Computed values

* rhombohedral ZrCaSb2 (space group #166): MACE-MPA-0 (machine-learned potential) C44 43.25 GPa, νH 0.242, longitudinal wave speed cL in a polycrystal 4.108 km/s, polycrystalline transverse sound velocity 2.395 km/s, elastic-constant Debye temperature TD 259.6 K
* tetragonal ordered AlP0.25As0.75 (space group #115): GFN1-xTB (tight binding) C44 40.28 GPa, νH 0.309, empirically predicted hardness HV 4.544 GPa, longitudinal wave speed cL in a polycrystal 5.574 km/s, polycrystalline transverse sound velocity 2.932 km/s, elastic-constant Debye temperature TD 350.7 K
* L12 SnPt3: DFT (PBEsol) C44 79.35 GPa, νH 0.364, longitudinal wave speed cL in a polycrystal 4.224 km/s, polycrystalline transverse sound velocity 1.955 km/s, elastic-constant Debye temperature TD 259.8 K
* rhombohedral ordered GaP0.2As0.2Sb0.6 (space group #160): PET-OMat-S (machine-learned potential) C44 27.75 GPa
* β-copper monochloride: SevenNet-0 (machine-learned potential) C44 10.15 GPa, νH 0.409, longitudinal wave speed cL in a polycrystal 4.257 km/s, polycrystalline transverse sound velocity 1.672 km/s, elastic-constant Debye temperature TD 208.5 K; vs measured: CuCl (sphalerite, F-43m): Debye temperature = 240 K (300 K); CuCl (zincblende, F-43m): Poisson's ratio = 0.396 (Hill average from single-crystal stiffnesses, ultrasonic pulse), longitudinal speed of sound = 3.512 km/s (Hill average from single-crystal stiffnesses, ultrasonic pulse), transverse speed of sound = 1.456 km/s (Hill average from single-crystal stiffnesses, ultrasonic pulse)
* trigonal MgPb2SeTe2 (space group #156), pressurized to 3 GPa: PET-OMAD-S (machine-learned potential) C44 44.08 GPa, νH 0.307, longitudinal wave speed cL in a polycrystal 3.464 km/s, polycrystalline transverse sound velocity 1.826 km/s, elastic-constant Debye temperature TD 201.7 K
* rock-salt molybdenum monocarbide: r2SCAN meta-GGA C44 133.7 GPa, νH 0.288, longitudinal wave speed cL in a polycrystal 8.178 km/s, polycrystalline transverse sound velocity 4.458 km/s, elastic-constant Debye temperature TD 678.9 K; vs measured: MoC (phase not stated): Poisson's ratio = 0.2038 (298 K, sample density 7.60 g/cm3, not fully dense), Debye temperature = 620 K
* tetragonal Ga2NP (space group #115): PET-MAD-S 1.6 (machine-learned potential) C44 90.47 GPa, νH 0.257, empirically predicted hardness HV 10.73 GPa, longitudinal wave speed cL in a polycrystal 6.602 km/s, polycrystalline transverse sound velocity 3.775 km/s, elastic-constant Debye temperature TD 502.5 K
* hexagonal W2BSi (space group #187): PET-MAD-S 1.6 (machine-learned potential) C44 211.4 GPa, νH 0.257
* tetragonal Al8Zn4Y (space group #139): PET-OMat-S (machine-learned potential) C44 18.59 GPa, νH 0.406, longitudinal wave speed cL in a polycrystal 4.681 km/s, polycrystalline transverse sound velocity 1.866 km/s, elastic-constant Debye temperature TD 244.2 K
* trigonal MnRhAsBi (space group #156): PET-OMat-S (machine-learned potential) C44 35.96 GPa, νH 0.346, longitudinal wave speed cL in a polycrystal 3.373 km/s, polycrystalline transverse sound velocity 1.636 km/s, elastic-constant Debye temperature TD 202.9 K
* Li3In (space group Fm-3m): revPBE C44 25.57 GPa, νH 0.257, longitudinal wave speed cL in a polycrystal 3.769 km/s, polycrystalline transverse sound velocity 2.154 km/s, elastic-constant Debye temperature TD 266.7 K
* cubic MoMn (space group #221): DFT-LDA C44 89.25 GPa, νH 0.395, longitudinal wave speed cL in a polycrystal 6.304 km/s, polycrystalline transverse sound velocity 2.629 km/s, elastic-constant Debye temperature TD 380.4 K
* trigonal Sc2YN3 (space group #164): DFT (PBE) (remark: doubtful) C44 131.0 GPa, νH 0.202, longitudinal wave speed cL in a polycrystal 8.606 km/s, polycrystalline transverse sound velocity 5.259 km/s, elastic-constant Debye temperature TD 743.3 K
* trigonal Zn2HgCd3Te6 (space group #156): PET-MAD-S 1.6 (machine-learned potential) C44 10.30 GPa, νH 0.350, longitudinal wave speed cL in a polycrystal 3.115 km/s, polycrystalline transverse sound velocity 1.497 km/s, elastic-constant Debye temperature TD 156.2 K
* trigonal In3P2As (space group #156): DFT (PBE) C44 25.05 GPa, νH 0.279, empirically predicted hardness HV 4.252 GPa, longitudinal wave speed cL in a polycrystal 4.351 km/s, polycrystalline transverse sound velocity 2.410 km/s, elastic-constant Debye temperature TD 264.9 K
* rhombohedral MgGeN2 (magnesium germanium nitride) (space group #160): DFT (PBE) C44 53.16 GPa, νH 0.274, longitudinal wave speed cL in a polycrystal 7.233 km/s, polycrystalline transverse sound velocity 4.038 km/s, elastic-constant Debye temperature TD 579.7 K
* tetragonal SnBaO2Se (space group #123): MACE-MPA-0 (machine-learned potential) C44 25.76 GPa, νH 0.260, longitudinal wave speed cL in a polycrystal 4.707 km/s, polycrystalline transverse sound velocity 2.680 km/s, elastic-constant Debye temperature TD 323.7 K
* CuIn2GeO6 (space group P-6m2): MACE-MPA-0 (machine-learned potential) C44 71.25 GPa
* rhombohedral CoMgO2 (space group #166): MACE-MPA-0 (machine-learned potential) C44 66.42 GPa, νH 0.289, longitudinal wave speed cL in a polycrystal 7.273 km/s, polycrystalline transverse sound velocity 3.964 km/s, elastic-constant Debye temperature TD 612.9 K
* tetragonal InCuCs2Br6 (space group #123): SevenNet-l3i5 (machine-learned potential) C44 11.32 GPa
* B2 ruthenium monoaluminide (space group #221): DFT-LDA C44 139.9 GPa, νH 0.282, longitudinal wave speed cL in a polycrystal 6.873 km/s, polycrystalline transverse sound velocity 3.789 km/s, elastic-constant Debye temperature TD 535.6 K; vs measured: Poisson's ratio = 0.28 (polycrystal, experimental column of Table 8)
* α-cristobalite-like carbon dioxide: DFT-LDA C44 207.1 GPa
* tetragonal FePt2Co (space group #119): EAM (force field) C44 92.00 GPa, νH 0.384, longitudinal wave speed cL in a polycrystal 4.338 km/s, polycrystalline transverse sound velocity 1.883 km/s, elastic-constant Debye temperature TD 270.5 K
* trigonal Sc2AlN3 (space group #164): PET-MAD-S 1.6+D3(BJ) (machine-learned potential) C44 164.7 GPa, νH 0.193, longitudinal wave speed cL in a polycrystal 10.18 km/s, polycrystalline transverse sound velocity 6.280 km/s, elastic-constant Debye temperature TD 953.3 K
* rhombohedral TaTi4C5 (space group #166): GFN1-xTB (tight binding) C44 170.4 GPa, νH 0.247, longitudinal wave speed cL in a polycrystal 7.930 km/s, polycrystalline transverse sound velocity 4.596 km/s, elastic-constant Debye temperature TD 720.9 K
* CoCuNi (space group P3m1): MACE-MPA-0 (machine-learned potential) C44 67.70 GPa, νH 0.299, longitudinal wave speed cL in a polycrystal 5.595 km/s, polycrystalline transverse sound velocity 2.998 km/s, elastic-constant Debye temperature TD 444.7 K
* rhombohedral NiCo2Cu (space group #166): PET-OMat-S (machine-learned potential) C44 67.54 GPa, νH 0.311, longitudinal wave speed cL in a polycrystal 5.705 km/s, polycrystalline transverse sound velocity 2.990 km/s, elastic-constant Debye temperature TD 446.9 K
* cubic Mg2Pt (space group #225): DFT (PBEsol) C44 23.37 GPa, νH 0.340, longitudinal wave speed cL in a polycrystal 4.034 km/s, polycrystalline transverse sound velocity 1.987 km/s, elastic-constant Debye temperature TD 244.6 K
* PtZnGa2 (space group P-3m1): DFT (PBE) C44 34.88 GPa
* 2H-aluminum monophosphide: GFN1-xTB (tight binding) C44 30.78 GPa, νH 0.273, empirically predicted hardness HV 5.596 GPa, longitudinal wave speed cL in a polycrystal 7.278 km/s, polycrystalline transverse sound velocity 4.070 km/s, elastic-constant Debye temperature TD 485.0 K; vs measured: AlP (F-43m): Debye temperature = 687 K (300 K); AlP (zincblende, F-43m): Knoop hardness = 500 kgf/mm², or 4.9 GPa
* tetragonal SnZnAu2Te4 (space group #121): MACE-MPA-0 (machine-learned potential) C44 12.92 GPa